Crystal & Symmetry & Case & Method & Remark & Result & lab value \\
\hline
Ca2HfSnO6 & Amm2 & - & PBE & doubtful & directionally averaged hole effective mass (harmonic mean) 1.652 m_0 & - \\
C2Cr4GaIn & P-6m2, #187 & - & LDA & - & calculated electronic band gap 0.0 eV & - \\
zincblende cadmium telluride & F-43m, #216 & (001) in-plane biaxial strain of -3% & PBE0 & - & calculated electronic band gap 2.0 eV & unstrained CdTe (F-43m): band gap = 1.44 eV \\
palmierite-type O8P2Sr3 & - & +2% [11-20] uniaxial strain, lateral dimensions fixed & PBE0@PBE & - & calculated E_g^dir 8.255 eV & - \\
SiTaTi & F-43m, #216 & - & LDA (VWN) & - & magnetization M 0.7 μ_B/atom & - \\
Pb2ZrTiO6 (PZT 50/50) & P4mm, #99 & - & PBEsol & - & V/N 14 Å^3/atom & - \\
BaO6PbZr2 & Pmm2, #25 & (001) in-plane biaxial strain of +1.5% & vdW-DF & doubtful & m_e* 0.71 m_0 & - \\
PtPI & - & sheet & PBEsol & - & a-axis lattice constant 3.625 Å; mean nearest-neighbour distance 2.536 Å; geometric thickness (center to center of the outermost atoms) 3.040 Å; shortest I–neighbor distance in the first coordination shell 2.797 Å; d_max from I to its first coordination shell 2.797 Å & - \\
BrCdS2Sb & C2/m, #12 & -1.5% strain applied along the [100] axis & PBEsol & - & V/N 24 Å^3/atom & unstrained BrCdS2Sb (C2/m): volume = 24.56 Å³/atom (293 K, diffraction) \\
TaFeGe & P-62m & - & PBEsol & - & magnetization M 0.0 μ_B/atom & - \\
CoAl2 & Fddd & - & PBEsol & - & density 4.592 g/cc; mean nearest-neighbour distance 2.414 Å; a-axis lattice constant 4.688 Å; unit cell dimension b 8.678 Å; unit-cell parameter c 16.05 Å; mean distance between the aluminum site and the 4 closest atoms 2.454 Å & - \\
Mg2N4SiSn & I-4, #82 & (001) in-plane biaxial strain of +2% & PBEsol & - & directionally averaged hole effective mass (harmonic mean) 0.992 m_0; E_strain 3.932 meV per atom; average in-plane stress (tensile positive) 2.608 GPa & - \\
O7Pb2Sb2 & Fd-3m, #227 & - & AM05 & doubtful: it includes the strain energy of another functional's geometry & enthalpy of formation -1.2 eV per atom & - \\
tetragonal lanthanum dicarbide & - & at p = 6 GPa & revPBE+D3(BJ) & - & DOS near E_F (about ±0.2 eV) 0.323 states/eV per atom; mean Fermi velocity ⟨v_F⟩ 7.508 10⁵ m/s & - \\
AgBi2CuLi4 & R3m, #160 & - & PBE & - & DOS near E_F (about ±0.2 eV) 0.061 states/eV per atom & - \\
S8Sn2TiV & C2/m, #12 & - & HSE06 & - & magnetization M 0.1 μ_B/atom & - \\
GaInSSe & - & nanosheet, -1.5% in-plane biaxial strain & PBE & - & calculated electronic band gap 1.5 eV & - \\
Hg2La & P6/mmm, #191 & in the LaGa2 lattice & PET-OMat-S (machine-learned potential) & without LO-TO splitting & highest Γ-point phonon frequency 240 1/cm & - \\
AlN3ScY & P3m1, #156 & - & PBEsol & - & single-crystal elastic constant C33 428.9 GPa; single-crystal elastic constant C44 124.6 GPa; Hill-averaged Poisson ratio 0.249; longitudinal wave speed c_L in a polycrystal 8.560 km/s; polycrystalline transverse sound velocity 4.950 km/s; θ_D from the mean sound velocity 730.4 K & - \\
GeHfN8Si4 & Pm, #6 & +1.5% strain applied along the [010] axis & PBEsol & - & a-axis lattice constant 7.828 Å; unit cell dimension b 3.057 Å; unit-cell parameter c 7.855 Å; density 4.757 g/cc; mean nearest-neighbour distance 1.764 Å; shortest Hf–neighbor distance in the first coordination shell 1.955 Å & - \\
cubic hafnium dioxide & Fm-3m, #225 & - & r²SCAN+D3(BJ) & - & enthalpy of formation -3.8 eV per atom & HfO2 (monoclinic, P21/c): formation enthalpy = -1113 kJ/mol (298 K) \\
N4Ta3W & Imm2, #44 & - & PBEsol & - & DOS near E_F (about ±0.2 eV) 0.288 states/eV per atom & - \\
Cu3Ni2 & C2/m, #12 & - & EAM (force field) & - & G_VRH 62.64 GPa; E_Hill 165.6 GPa; Hill-averaged Poisson ratio 0.322; longitudinal wave speed c_L in a polycrystal 5.191 km/s; polycrystalline transverse sound velocity 2.662 km/s; θ_D from the mean sound velocity 392.4 K & - \\
LaFePtGe2 & I-4m2 & on the lattice of LaFePtSi2 & PBE & - & mean nearest-neighbour distance 2.571 Å; mean distance between the germanium site and the 5 closest atoms 2.449 Å & - \\
Mn3NZn & Pm-3m, #221 & in the Ni3ZnN lattice & PBEsol & - & magnetization M 0.8 μ_B/atom & - \\
CoFeMnNi9 & Amm2, #38 & - & PET-OMat-S (machine-learned potential) & - & min. optical phonon freq. at Γ (imag. as negative) 105.9 1/cm & - \\
O6Si2Sn & C2, #5 & - & PBE & - & a-axis lattice constant 9.352 Å; unit cell dimension b 4.963 Å; unit-cell parameter c 5.760 Å; density 3.365 g/cc; mean nearest-neighbour distance 1.667 Å; conventional-cell β 90.76 degrees & - \\
ScAlO3 & R3 & R3 order with 50% unlike pairs & MACE-MPA-0 (machine-learned potential) & - & enthalpy of formation -3.4 eV per atom & - \\
ordered SrGa1.5Al2.5 & P2, #3 & -3.6% strain applied along the [001] axis & TPSS & - & DOS near E_F (about ±0.2 eV) 0.228 states/eV per atom & - \\
CHfN2Ti2 & P3m1, #156 & +1% strain applied along the [0001] axis & PBE & - & DOS near E_F (about ±0.4 eV) 0.345 states/eV per atom; E_strain 1.364 meV per atom; uniaxial tensile stress (negative in compression) 3.965 GPa & - \\
NbS2Se2W & P3m1, #156 & (0001) in-plane biaxial strain of +2% & GFN1-xTB (tight binding) & - & V/N 18 Å^3/atom & - \\
Sc4SeTe5 & Cm & - & rev-vdW-DF2 & - & V/N 28 Å^3/atom & - \\